Computed values

With MS2, we obtain for gamma-TiAl a volume of 16.1 Å³/atom.
Calculations on chalcopyrite ZnGeAs2 with vdW-DF-cx yield a formation energy of -0.13 eV/atom. Experimentally, it has a formation enthalpy of -73.2 kJ/mol, or -0.19 eV/atom.
With rVV10, we obtain for NiNb2O6 (space group Pbcn) a lattice constant a of 14.116 Å, a lattice constant b of 5.760 Å and a lattice constant c of 5.082 Å. When it is measured, a = 14.022, b = 5.675, c = 5.015 Å (diffraction, on the paper's own axes).
Calculations on TmPt2 (space group Fd-3m) with LDA (remark: 4f moments left out) yield a net magnetic moment of 0.00 μB/atom.
Calculations on monoclinic CdSiO3 with MS2 yield a formation energy of -2.15 eV/atom. In the lab, CdSiO3 (P21/c) shows a formation enthalpy of -1189 kJ/mol (monoclinic, 298 K).
With rVV10, we obtain for Ag2GeS3 (space group Cmc2_1, no. 36) a lattice constant a of 11.921 Å, a lattice constant b of 7.095 Å and a lattice constant c of 6.581 Å. Measurements on it find a = 11.79, b = 7.075, c = 6.342 Å (powder XRD refinement, on the paper's own axes).
With HSEsol, we obtain for LiCuVO4 (space group Imma) (remark: in its own antiferromagnetic order) a net magnetic moment of 0.00 μB/atom. Measurements on it find a saturation moment per atom of 0.1643 μB (single crystal, in a saturating field, along c, 1.3 K, pulsed-field magnetisation).
Calculations on A15 V3Ge (space group Pm-3n) with vdW-DF2 yield a net magnetic moment of 0.00 μB/atom.
With revPBE+D3, we obtain for HoAu2 intermetallic (space group I4/mmm, no. 139) a volume of 19.9 Å³/atom. In experiments on it, the volume is 20.15 Å³/atom (diffraction).
Calculations on L12 FeNi3 with HSEsol yield a lattice constant a of 3.514 Å. Experimentally, FeNi3 (Pm-3m) has a = 3.555 Å (L1_2).
Calculations on rock-salt EuSe (space group Fm-3m, no. 225) with optB88-vdW yield a formation energy of -2.14 eV/atom. Measurements on EuSe (Fm-3m) find a formation enthalpy of -450.4 kJ/mol (298.15 K, derived from mean atomisation enthalpy, Knudsen effusion mass spectrometry).
Calculations on cerium copper silicide (CeCu2Si2) (space group I4/mmm, no. 139) with r2SCAN0 yield a formation energy of -0.69 eV/atom.
Calculations on SiB6 (space group Pm-3m, no. 221) with AM05 (remark: from a calculation that gave no moduli) yield an elastic constant C11 of 418 GPa, an elastic constant C12 of 23.5 GPa, an elastic constant C13 of 23.5 GPa, an elastic constant C33 of 418 GPa, an elastic constant C44 of -14.5 GPa and an elastic constant C66 of -14.5 GPa.
With revPBE+D3, we obtain for YCu2 intermetallic (space group Imma, no. 74) an elastic constant C33 of 138 GPa, an elastic constant C44 of 19.2 GPa and an elastic constant C66 of 20.1 GPa.
With r2SCAN+D4, we obtain for InPS4 (space group I-4, no. 82) a formation energy of -0.50 eV/atom.
Calculations on GdCd4O(BO3)3 (space group Cm) with rVV10 yield a lattice constant a of 8.024 Å, a lattice constant b of 15.916 Å, a lattice constant c of 3.561 Å and a cell angle β of 100.05 degrees.